Calculated properties

zincblende SnGe (110), film thickness: 4.4 Å, termination: H / RPBE / calculated smallest direct gap: 1.888 eV
SnZrS4 in No. 10 / HSE03 / calculated smallest direct gap: 1.105 eV
AlGa3P2As2 (010) in No. 8, slab thickness = 9.8 Å / r2SCAN / calculated smallest direct gap: 1.585 eV
ZrTiO4 (zirconium titanate) in No. 119 / HSE03 / calculated smallest direct gap: 3.645 eV [measured: ZrTiO4 (alloy, Pbcn): band gap = 3.65 eV (diffuse reflectance at room temperature)]
WAsBr in No. 186 / r2SCAN+rVV10 / calculated smallest direct gap: 1.151 eV
rocksalt ytterbium monotelluride (001), slab thickness = 6.2 Å / r2SCAN+D4 (remark: 4f levels left out) / calculated smallest direct gap: 2.327 eV
SnTiS4 in No. 74 / rSCAN (remark: doubtful: the gap is so narrow that the bands may be crossed or inverted) / calculated smallest direct gap: 0.121 eV
WSeTe in No. 164, 2D sheet, layer count 4 / HSE06@PBE / calculated smallest direct gap: 1.906 eV
antiferrodistortive strontium titanium oxide (100), slab thickness = 5.6 Å / r2SCAN / calculated smallest direct gap: 3.472 eV [measured: bulk SrTiO3 (perovskite, I4/mcm): band gap = 3.26 eV (single crystal, 3 K, optical absorption)]
Al2PSb in R3m / SCAN / calculated smallest direct gap: 0.772 eV
alpha-germanium monotelluride (11-20), slab thickness = 8.3 Å / PBE0@PBE / calculated smallest direct gap: 1.619 eV
Li2BaGeS4 in No. 121 / PBE / calculated smallest direct gap: 2.134 eV [measured: band gap = 3.66 eV (powder)]
AlGaInAs3 (11-20) in No. 156, slab thickness = 6.2 Å / PBE / calculated smallest direct gap: 0.687 eV
ZnPbO2 in No. 99, 2D sheet, layer count 2 / rVV10 / calculated smallest direct gap: 1.866 eV
Hg2GeO4 in Fddd, sheet, 2 layers / LDA / calculated smallest direct gap: 2.570 eV
MgZrO3 (magnesium zirconium trioxide) in No. 161 / HSE06@PBE / calculated smallest direct gap: 6.771 eV